Simulation summary

HfZrSi2As2 (No. 99) / DFT (r2SCAN) / volume 17.9 Å³/atom
Mg2SiSe4 (No. 164) / MACE-MPA-0 (machine-learned potential) / volume 24.3 Å³/atom
Sc4Co2Cu (No. 166) / MACE-MPA-0 (machine-learned potential) / volume 17.6 Å³/atom
Rn (Im-3m), at 1.5 GPa / LDA+SOC / volume 48.4 Å³/atom
La4O3 (No. 139), (001) biaxial strain, ε = +0.5% / DFT (r2SCAN) / volume 19.9 Å³/atom
Li2LuMnSe4 (P2/m) / PET-OMat-S (machine-learned potential) / volume 20.7 Å³/atom
Mg4Zn4TeSSe6 (No. 8) / MACE-MPA-0 (machine-learned potential) / volume 25.7 Å³/atom
LuSc3C3 (Cc) / DFT (r2SCAN) / volume 13.9 Å³/atom
Zr2AlO5 (No. 63) / MACE-MPA-0 (machine-learned potential) / volume 12.9 Å³/atom
Ru6HfGe4 (No. 187) / DFT (r2SCAN) / volume 15.0 Å³/atom
LaYCu2Si2 (No. 164) / optB86b-vdW+U / volume 19.7 Å³/atom
Ti6AgIn (No. 200), pressure: 1.5 GPa / PET-OMat-S (machine-learned potential) / volume 17.3 Å³/atom
In3GaN3Sb (No. 156), +0.5% uniaxial deformation along [0001] / GFN1-xTB (tight binding) (remark: doubtful: this method may have relaxed the cell to another structure than the given one) / volume 17.3 Å³/atom
TlCuSnTe3 (No. 11) / DFT-PBEsol / volume 28.9 Å³/atom
delta-Pd2Al3 (No. 164) / MEAM (force field) / volume 14.8 Å³/atom
Ta3Nb2Ni (No. 65) / DFT (r2SCAN) / volume 16.7 Å³/atom
Ta3Hf3GeSi2 (No. 189) / GAM / volume 17.2 Å³/atom
TiNbCo6 (No. 225) / vdW-DF2 / volume 12.5 Å³/atom
Co2BiSbO6 (R-3) / DFT-PBEsol / volume 13.0 Å³/atom
YPdSn2 (No. 129) / PET-OMat-S (machine-learned potential) / volume 23.3 Å³/atom
PoCl2 (P4/mmm), started as P4/mmm / DFT-PBEsol / volume 27.1 Å³/atom [measured: PoCl2 (Pmmm): volume 23.77 Å³/atom (diffraction)]
Ta2Au3 (I4/mmm) / DFT-PBEsol / volume 17.0 Å³/atom
Y2Mn2Ga2B (No. 12), (100) biaxial strain, ε = -0.5% / DFT-PBEsol / volume 16.1 Å³/atom
In3Al3As4P2 (No. 8), pressure: 2 GPa / PET-MAD-S 1.6 (machine-learned potential) / volume 24.0 Å³/atom